Calculated properties

Q: What does SevenNet-0 (machine-learned potential) give for Rh3Ru5 (space group P2/m)?
A: The volume is 14 Å³/atom.

Q: What does RS-DDH give for a neutral Zn-site vacancy in InZnGeN<sub>3</sub> (space group P2<sub>1</sub>, No. 4) (simulation box of 36 atoms) (remark: doubtful)?
A: The calculated widest gap near the Fermi level is 1.188 eV.

Task: estimate the r2SCAN result for InPt<sub>2</sub>La<sub>2</sub> (space group P4/mbm, No. 127).
Answer: lattice constant a 7.959 Å, lattice constant c 3.912 Å, density 10.49 g/cm³, mean distance to the nearest neighbour 2.980 Å and shortest distance between two atoms 2.946 Å

Task: estimate the vdW-DF-cx+U result for a P-for-O substitution in fluorite-type AmO<sub>2</sub> (1 out of 16) (remark: doubtful).
Answer: density of states within about 0.4 eV of the Fermi level 0.662 states/eV per atom and spin polarisation near the Fermi level 48.74 %

Q: What does r2SCAN+rVV10 give for neutral antisite Mn on the Co sublattice in CoFe<sub>4</sub>Mn (space group P3m1, No. 156) (simulation box of 54 atoms)?
A: The density of states within about 0.4 eV of the Fermi level is 1.245 states/eV per atom.

Task: estimate the r2SCAN+rVV10 result for a neutral Rh vacancy in Y5Rh2Pt (space group Fmmm) (32-atom cell, from the pure elements).
Answer: formation energy 2.4 eV

Task: estimate the r2SCAN+SOC result for GaZn<sub>4</sub>Au (space group P4/mmm, No. 123).
Answer: density of states within about 0.2 eV of the Fermi level 0.221 states/eV per atom

Task: estimate the MS2 result for Mo (space group Im-3m, No. 229).
Answer: volume 15 Å³/atom
Experiment gives it a volume of 15.59 Å³/atom (diffraction).